First-principles data

Ag3SnP7 (P21/m) by GLLB-SC → hole eff. mass (directional harmonic avg.) 0.600 m₀
monoclinic CuCo₂BiO₄ (C2/m, #12), external pressure of 10 GPa by PBEsol → longest Cu bond length in the first coordination shell 2.100 Å, volumetric change -5.194 %
Li2TaSbO6 (R-3) by PBE → volume 10.8 A^3/atom
tetragonal NaFe₂As₂ (I4/mmm, #139) by PBE (remark: doubtful) → magnetic moment per atom 0.53 μ_B/atom
monoclinic ordered AlP₀.₆₂₅As₀.₃₇₅ (Pm, #6) by HSE06@PBE → computed Eg (direct) 2.455 eV
monoclinic ordered Mg₀.₅Zn₀.₅Se (Cm, #8) by MACE-MPA-0 (machine-learned potential) (remark: without LO-TO splitting) → maximum zone-center phonon frequency (no LO-TO splitting) 273 1/cm
Al₆Se₅S, nanosheet, biaxial strain ε∥ = +0.5% by PET-OMAD-S (machine-learned potential) → E_strain 0.408 meV atom⁻¹, mean in-plane 2D stress (positive = tensile) 0.435 N/m
orthorhombic FeCo₃ (Pmmm, #47), uniaxial [010] strain of +1% by PET-OMat-S (machine-learned potential) → volume 11.1 A^3/atom
tetragonal V₂AlO₄ (I4₁/amd, #141), -1.5% isotropic strain within the (001) plane by SevenNet-l3i5 (machine-learned potential) → volume 10.5 A^3/atom; vs measured: unstrained V2AlO4 (Fd-3m): volume = 9.82 Å³/atom (diffraction)
Ga-jadeite (NaGaSi₂O₆), uniaxial [100] strain of +1.5% by PBE → E_strain 0.972 meV atom⁻¹, uniaxial stress (tension positive) 2.106 GPa
RbCdSb (P4/nmm), -1.2% biaxial strain in the (001) plane by PET-OMAD-S+D3(BJ) (machine-learned potential) (remark: without LO-TO splitting) → maximum zone-center phonon frequency (no LO-TO splitting) 153 1/cm
orthorhombic Cu₂AgF₄ (Cmmm, #65) by r2SCAN → magnetic moment per atom 0.14 μ_B/atom
trigonal CoCuSnBi (P3m1, #156), lattice parameters set to AuCuSnBi values by r2SCAN+rVV10 → magnetic moment per atom 0.34 μ_B/atom
LuSi2NbO8 (I-4m2) by PBE (remark: without LO-TO splitting) → maximum zone-center phonon frequency (no LO-TO splitting) 1026 1/cm
rocksalt lanthanum bismuthide by PBE → bulk modulus B 49 GPa; vs measured: bulk modulus = 52 GPa (rock salt (B1), powder, high-pressure synchrotron XRD)
tetragonal LiFeHfO₄ (I-4m2, #119) by PBEsol+U → maximum site-projected spin moment 3.895 μ_B
orthorhombic Rb₂Pd₃Se₄ (Fddd, #70), uniaxial [010] strain of +1% by HSE06 → computed band gap 1.70 eV
rhombohedral Al₂CS (R3m, #160) by GLLB-SC → computed Eg (direct) 2.872 eV
orthorhombic KLaAl₂Ge₂ (Pmm2, #25) by PET-MAD-S 1.6 (machine-learned potential) (remark: without LO-TO splitting) → maximum zone-center phonon frequency (no LO-TO splitting) 382 1/cm
cubic barium titanate (BaTiO₃) (Pm-3m, #221), lattice parameters set to BaSnO₃ values by PBE → Voigt–Reuss–Hill shear modulus 72.69 GPa, Hill Young's modulus EH 172.9 GPa, stiffness matrix element C11 156.5 GPa, stiffness matrix element C12 60.86 GPa, stiffness matrix element C44 96.25 GPa; vs measured: unstrained BaTiO3 (P4mm): shear modulus = 38 GPa (ceramic, 298 K, about 99% dense, ultrasonic); unstrained BaTiO3 (cubic, Pm-3m): Young's modulus = 120 GPa (ceramic, above Tc), C11 = 214 GPa, C12 = 140 GPa, C44 = 108 GPa (single crystal, paraelectric phase)
WPt (Pmma), -3% biaxial strain in the (100) plane, other dimensions held by LDA → computed band gap 0.00 eV
double perovskite Cs₂AgAsCl₆ (Fm-3m, #225), uniaxial [001] strain of +2.4% by HSE06@PBE → computed band gap 2.24 eV
cubic ordered Ba₀.₅Sr₀.₅ZrO₃ (Fm-3m, #225), -1.6% isotropic strain within the (001) plane by rigid-ion Morse (force field) → volume 14.2 A^3/atom
ScInN2 (Pmmn) by MS2 → formation energy -0.92 eV atom⁻¹